## InGa3Al2As6 (Pmm2), on the lattice of InGa3Al2P6
HSE12 results
theoretical E_gap: 1.88 eV

## Ba4BiAs3O10 (P1), on the lattice of Ba4BiSb3O10
r²SCAN results
static dielectric constant κ: 19.9

## GeSnS4 (I-4, #82)
HSE results
electron band mass: 0.42 m_0

## ZnTe
GGA-PBEsol results
cell volume per atom: 27.9 Å³ per atom
expt.: volume 28.22 Å³/atom (diffraction)